Calculations on Bi2Zr (Pnnm) with DFT (r2SCAN) yield a ρ_calc of 10.33 g/cm³, a ΔE vs. competing phases of -29 meV atom⁻¹, a cohesive energy of 3.77 eV per atom and an electronic DOS g(E_F) of 0.20 per eV per atom.

With DFT (r2SCAN), we obtain for the (201) face of AsGa2Rh5 (Pbam) an electron work function of 4.77 eV.

With DFT (r2SCAN), we obtain for P2-NaCoO2 (P63/mmc) a net magnetization of 0.00 μ_B/atom.

With hybrid DFT (HSE06), we obtain for Al4La2O9 (Pbam) a V/N of 12.1 Å³/atom.

With DFT (r2SCAN), we obtain for the (111) surface of LiPt2 (Fd-3m) a γ_surf of 1.30 J/m^2.

Calculations on an aluminum atom occupying a silicon lattice site (AlSi) in As3SbSi2Zn2 (C2) with a hydrogen-like model (on r2SCAN's band mass) (remark: a hydrogen-like estimate) yield an acceptor energy level E_A measured from the top of the valence band of 0.02 eV and an ionisation energy of the defect's deepest level with respect to the closer band edge of 0.02 eV.

Calculations on Ge2Te3 (P-31m) with r2SCAN+D4 yield an exfoliation energy per unit area of 12.6 meV Å⁻².

With DFT (r2SCAN), we obtain for Fe15GeTi16 (Fm-3m) (remark: the magnetic order is undecided) a net magnetization of 0.23 μ_B/atom.

Calculations on a neutral vacancy on the oxygen sublattice (VO) in Cu8Mo12O48Zn7 (P1) (O-rich limit) with DFT (r2SCAN) yield an energy of formation of 3.36 eV.

Calculations on Cu6Zn3Sn3Se4S8 (Cm) with DFT (r2SCAN) yield a ρ_calc of 5.00 g/cm³, a ΔE vs. competing phases of 19 meV atom⁻¹ and a cohesive energy of 3.49 eV per atom.

With DD-RSH-CAM with spin-orbit coupling, we obtain for Ca4O5Zn (I4) a theoretical bandgap energy of 6.37 eV.

Calculations on the (001) face of As2CuIn3Se2 (P-4m2) with RPBE yield a valence band maximum below the vacuum level of 5.67 eV.

Calculations on NO3PSr2 (Pnma) with DFT (r2SCAN) yield a ρ_calc of 4.57 g/cm³, a ΔE vs. competing phases of -46 meV atom⁻¹ and a cohesive energy of 5.53 eV per atom.

Calculations on the (10-12) surface of ZrNiIr (P63/mmc) (no spin) with DFT (r2SCAN) yield a γ_surf of 2.29 J/m^2.

Calculations on In7AlAs8 (F-43m) with r2SCAN+rVV10 yield a ΔE_f of -0.38 eV per atom.

Calculations on InS3Si (R-3) with r2SCAN+rVV10 yield a V/N of 21.7 Å³/atom.

Calculations on the (100) face of Si4Y2Zr3 (P21/c) with RPA, on RPBE's structures yield a RPA adsorption energy of CO of -1.52 eV.

Calculations on the (010) face of AlBMo MAB phase (sites: 1) with RPA, on RPBE's structures yield an E_ads(H) from the RPA of -0.68 eV, an E_ads(S) from the RPA of -2.10 eV and a ΔΔE_ads(H − S) at the RPA level of 1.42 eV.

Calculations on KPt2S3 (R-3m) with r2SCAN+rVV10 yield a V/N of 22.5 Å³/atom. In experiments on KPt2S3 (R-3m), the volume is 22.63 Å³/atom (diffraction).

With DFT (r2SCAN), we obtain for the (100) face of Nb14S5 (Pnma) a r2SCAN-calculated energy of nondissociative adsorption of H2O of -0.89 eV.

Calculations on hydrogen in an interstitial position (H_i) in HfN2Ti2 (Immm) with DFT (r2SCAN) yield a binding energy (BE) of one additional H atom of 0.29 eV, a relaxation volume Ω_rel of an interstitial hydrogen atom of 0.4 Å^3 and a total magnetic moment of the cell with one extra H atom relative to the pristine cell of 0.00 μB.

Calculations on the (11-23) face of Mg2Ni8PdPr (R-3m) with DFT (r2SCAN) yield a γ_surf of 1.83 J/m^2.

With RPBE, we obtain for the (110) face of L21 Co2GeTi (remark: on (110), N next to Ti, H to Co and Ti) a RPBE activation energy for NH3 dissociation from the gas phase of 0.03 eV, a RPBE activation energy for NH3* dissociation of 0.88 eV and a transition-state energy E_TS for dissociative adsorption of NH3 with the RPBE functional of 0.03 eV.

With DFT (r2SCAN), we obtain for the (210) face of MgSe5Zn4 (I-4) (remark: on (210), next to Se and Zn) a dissociative adsorption barrier of gas-phase H2 (r2SCAN) of 1.245 eV, a r2SCAN E_act for H2_ads dissociation of 1.37 eV, a H2 dissociation TS energy (r2SCAN) of 1.25 eV and a r2SCAN dissociative adsorption energy of H2 (adjacent fragments) of 1.19 eV.